crystal; symmetry; system; experiment; theory; remark; result
LaScO3; P3m1; -; -; WC; doubtful; directional harmonic mean hole mass ⟨1/mh*⟩⁻¹ 1.998 m0
TaNbO5; #26; -0.75% biaxial strain in the (001) plane; -; r2SCAN; doubtful; directional harmonic mean hole mass ⟨1/mh*⟩⁻¹ 4.555 m0
HfZr3AlN3; #187; -; -; optB88-vdW; -; mean atomic volume 14.3 Å³/atom
ordered Cd0.5Zn0.5S; #156; -; -; PET-OMAD-S (machine-learned potential); -; mean atomic volume 21.9 Å³/atom
BiScSe2Te; -; 2D form; -; HSE06; -; theoretical minimum direct band gap 1.772 eV
Ge2InSbTe5; #156; -1.5% uniaxial strain along [1-100]; -; rVV10; -; mean atomic volume 31.4 Å³/atom
LiOH; #129; -; volume = 9.08 Å³/atom (diffraction); MACE-MPA-0+D3(BJ) (machine-learned potential); -; mean atomic volume 8.9 Å³/atom
PdAu; #166; +0.8% biaxial strain in the (0001) plane; -; PBE; -; mean atomic volume 16.9 Å³/atom
YScO3; #10; -; -; PBE; -; "shortest center-to-vertex distance in the O coordination polyhedron 2.030 Å; distance from oxygen to the furthest atom in its first coordination sphere 2.882 Å"
ordered Ga0.5Al0.5As; #8; -0.8% biaxial strain in the (100) plane; -; PBEsol; -; mean atomic volume 22.7 Å³/atom
Hf2TiSe6; -; sheet, +2% uniaxial strain along a shortest lattice vector; -; PET-OMat-S (machine-learned potential); -; "strain energy 2.989 meV atom⁻¹; 2D uniaxial stress σ (positive in tension) 1.199 N/m"
CoAlF5; #71; -; -; PBEsol; -; "density 3.741 g/cm^3; nearest-neighbor distance averaged over all atoms 1.812 Å; a-axis lattice constant 3.531 Å; b-axis lattice constant 6.141 Å; c-axis lattice parameter 7.406 Å; average Co-site bond length (2 nearest neighbors) 1.910 Å"
wurtzite ZnO; #186; +1.8% shear strain between [1-100] and [0001]; -; Tersoff (force field); -; "strain energy 0.512 meV atom⁻¹; stress in shear 0.764 GPa"
Ti2HgC2; #99; -0.75% uniaxial strain along [110]; -; PBE; -; "a-axis lattice constant 3.997 Å; c-axis lattice parameter 5.362 Å; density 6.212 g/cm^3; nearest-neighbor distance averaged over all atoms 2.105 Å; shortest center-to-vertex distance in the Hg coordination polyhedron 2.227 Å; distance from mercury to the furthest atom in its first coordination sphere 2.227 Å"
Pt; #225; at 3 GPa; Pt (Fm-3m) at ambient pressure: band gap = 0 eV (a metal, no gap); r2SCAN; -; theoretical electronic band gap 0.00 eV
cubic BaZrO3; #221; -; band gap = 5.3 eV (cubic perovskite); PBE0; -; theoretical electronic band gap 5.42 eV
MgZnW2O8; #3; -; -; r2SCAN; -; average electron effective mass 1.83 m0
ordered W0.5Mo0.5; #65; -1% biaxial strain in the (010) plane; -; EAM (force field); -; mean atomic volume 15.7 Å³/atom
Ta8N5; #123; -; -; MS2; -; electronic DOS in a window of about ±0.4 eV centered on the Fermi energy 0.519 states/eV per atom
ZrPtAs2Cl2; P2/m; -; -; r2SCAN; -; electronic DOS in a window of about ±0.2 eV centered on the Fermi energy 0.278 states/eV per atom
monoclinic WP2; -; -1.6% uniaxial strain along [010]; -; rev-vdW-DF2; -; "electronic DOS in a window of about ±0.2 eV centered on the Fermi energy 0.290 states/eV per atom; strain energy 3.272 meV atom⁻¹; stress along the uniaxial loading direction (positive for tension) -4.504 GPa"
Sr2SeSO2; R3m; -; -; AM05; -; mean atomic volume 21.8 Å³/atom
CsPbIClBr; #47; -; -; MACE-MPA-0 (machine-learned potential); without LO-TO splitting; highest optical phonon frequency at Γ 91 1/cm
BaSrCa2Sn2; Pmn21; +1.8% shear strain between [001] and [100]; -; PBEsol; -; "nearest-neighbor distance averaged over all atoms 3.286 Å; shortest center-to-vertex distance in the Sn coordination polyhedron 3.172 Å; distance from tin to the furthest atom in its first coordination sphere 3.800 Å"
SrGa2P2; #194; -; -; vdW-DF-C09; -; softest optical mode frequency at q = 0 (negative if unstable) 42.34 1/cm
MgLaTl; #189; -0.8% uniaxial strain along [11-20]; -; PBE; doubtful; electronic DOS in a window of about ±0.2 eV centered on the Fermi energy 0.268 states/eV per atom
ZrGeTe4; #36; +1.5% shear strain between [100] and [001]; -; PBE+D3(BJ); -; "strain energy 0.403 meV atom⁻¹; stress in shear 0.310 GPa"
GaAl3AsSb3; Cm; -; -; PET-MAD-S 1.6 (machine-learned potential); without LO-TO splitting; highest optical phonon frequency at Γ 344 1/cm
Ni2HfMnO6; R3; on the lattice of Ni2HfTiO6; -; PBE; -; theoretical electronic band gap 0.00 eV
InB3P4; R3m; at 3 GPa; -; PBE; -; electronic DOS in a window of about ±0.2 eV centered on the Fermi energy 0.201 states/eV per atom
PtReSe4; #156; at 3 GPa; -; rev-vdW-DF2; -; net magnetic moment μ 0.15 μB per atom
YHF; #216; -; -; PBE; -; "electronic DOS in a window of about ±0.2 eV centered on the Fermi energy 0.423 states/eV per atom; Fermi-surface average of vF 4.307 10⁵ m/s"